When triclinic ordered Sn0.0625Ge0.3125Si0.625 in P1 (-2.4% uniaxial strain along [010]) is calculated with GFN1-xTB (tight binding), the average volume per atom is 23.0 Å3/atom.
We ran HSE06@PBE on monoclinic SnSi6Ge7 in C2 (-1% biaxial strain in the (100) plane) and found that its calculated band-gap energy is 0.95 eV.
When tetragonal NaTaO3 (sodium tantalate) in P4/mbm (at 8 GPa) is calculated with WC, the calculated smallest direct gap is 2.816 eV. As measured, NaTaO3 (perovskite, Pnma) at ambient pressure has a band gap of 4.0 eV (approximate).
We ran DFT (PBEsol) on hexagonal Ba2H3NO6 in P-62m (+2% uniaxial strain along [0001], other dimensions held) and found that its mean nearest-neighbour distance is 1.375 Å, its distance from barium to the closest atom in its first coordination shell is 2.783 Å and its longest Ba bond length in the first coordination shell is 3.060 Å.
We ran DFT (PBE) on β-germanium nitride in P6_3/m (+2% uniaxial strain along [0001]) and found that its hole effective mass (harmonic mean over directions) is 1.533 m_e, its E_strain is 5.291 meV/atom and its stress along the uniaxial loading direction (positive for tension) is 6.702 GPa.
We ran PW91 on orthorhombic Ti3NbO8 in Pmm2 (+2.4% biaxial strain in the (010) plane) (remark: doubtful) and found that its density of states N(E) averaged over approximately E_F ± 0.4 eV is 0.329 states/eV per atom.
When rhombohedral FeBi2LaO6 in R3 (at 10 GPa) is calculated with DFT (PBEsol), the average volume per atom is 13.3 Å3/atom.
When monoclinic Zn2MgO3 in Cm is calculated with DFT (PBEsol), the average volume per atom is 11.9 Å3/atom.
We ran GW (G₀W₀@PBE) on trigonal ordered In0.5Al0.5Sb in P3m1 and found that its calculated band-gap energy is 0.94 eV.
We ran r2SCAN meta-GGA on beta-HgS in F-43m and found that its average volume per atom is 26.2 Å3/atom. In the lab, it shows a volume of 25.05 Å³/atom (diffraction).
When cubic SiIn in F-43m is calculated with r2SCAN+rVV10 (remark: doubtful: it includes the strain energy of another functional's geometry), the formation enthalpy is 0.48 eV/atom.
When Nb4W3Mo in Pm (-4.5% biaxial strain in the (001) plane, other dimensions held) is calculated with optB88-vdW, the density of states N(E) averaged over approximately E_F ± 0.2 eV is 0.529 states/eV per atom.
We ran DFT (PBE) on monoclinic TiHfGe2O8 in Pm (+1.6% uniaxial strain along [010]) and found that its calculated smallest direct gap is 3.446 eV.
We ran r2SCAN meta-GGA on cubic ZnTlMg2 in F-43m and found that its average volume per atom is 21.3 Å3/atom.
When HfSiO4 in F-43m is calculated with r2SCAN meta-GGA, the calculated smallest direct gap is 5.364 eV.
We ran DFT (PBE) on Pt2Cu3 in R-3m (+1% biaxial strain in the (11-20) plane) and found that its density of states N(E) averaged over approximately E_F ± 0.2 eV is 0.488 states/eV per atom and its E_strain is 1.902 meV/atom.
We ran DFT (PBE) on Ru3Pt in Pm-3m (on the lattice of Fe3Pt) and found that its density of states N(E) averaged over approximately E_F ± 0.2 eV is 0.850 states/eV per atom and its Fermi velocity averaged over the Fermi surface is 6.818 10⁵ m/s.
We ran r2SCAN meta-GGA on tetragonal SnHgCu2O4 in I-42m and found that its density of states N(E) averaged over approximately E_F ± 0.2 eV is 0.538 states/eV per atom, its spin polarization P close to the Fermi level is -62.74 % and its largest local magnetic moment (spin contribution) is 0.146 μ_B.
We ran DFT-LDA on Li2TeO3 in Cc and found that its static dielectric constant κ is 10.1.
We ran LAK on HfGeSi2O8 in Immm and found that its softest optical mode frequency at q = 0 (negative if unstable) is 75.43 cm-1.
When tetragonal Zn2HfGe in P4/mmm is calculated with DFT-LDA, the calculated band-gap energy is 0.00 eV.
We ran DFT (PBEsol) on C15 Laves phase Pd2Ba (on the lattice of BaRh2) and found that its isotropic shear modulus μ (Hill approximation) is 39.67 GPa, its modulus of elasticity (Hill average) is 107.0 GPa, its elastic stiffness constant C11 is 153.3 GPa, its elastic stiffness constant C12 is 99.51 GPa, its elastic stiffness constant C44 is 51.48 GPa and its ν_VRH is 0.348.
We ran DFT (PBE) on rhombohedral AuSbS2 in R-3m and found that its average volume per atom is 21.1 Å3/atom.
We ran r2SCAN+D3(BJ)-ATM on Zn2SeS in P3m1 (-2% uniaxial strain along [11-20]) (remark: without LO-TO splitting) and found that its top zone-centre optical mode is 340 cm-1.
We ran DFT (PBEsol) on tetragonal TiZrCa2O6 in I4/m (on the lattice of Sr2ZrTiO6) and found that its mean nearest-neighbour distance is 2.089 Å and its avg. NN distance at the Ca site (12 neighbors) is 2.836 Å.
We ran r2SCAN meta-GGA on orthorhombic LiTaO3 (lithium tantalate) in Cmcm (remark: doubtful: it includes the strain energy of another functional's geometry) and found that its E − E(Pnma) is 89.31 meV/atom.
When tetragonal BiPb2CuCr in P4_2/mnm is calculated with DFT (PBE), the net magnetic moment μ is 0.00 μB per atom.
When TaIrCo2 in P4/mmm is calculated with PET-OMat-S (machine-learned potential), the average volume per atom is 13.1 Å3/atom.
When cubic CP2 in Pa-3 is calculated with DFT (PBEsol), the average volume per atom is 11.5 Å3/atom.
We ran DFT (PBEsol) on a sheet of TaTeSe and found that its density of states N(E) averaged over approximately E_F ± 0.2 eV is 0.937 states/eV per atom.
When RhCuAl2 in P4mm is calculated with revTPSS, the calculated band-gap energy is 0.00 eV.
When hexagonal SnPt2 in P6_3/mmc (at 20 GPa) is calculated with rSCAN, the density of states N(E) averaged over approximately E_F ± 0.2 eV is 0.362 states/eV per atom.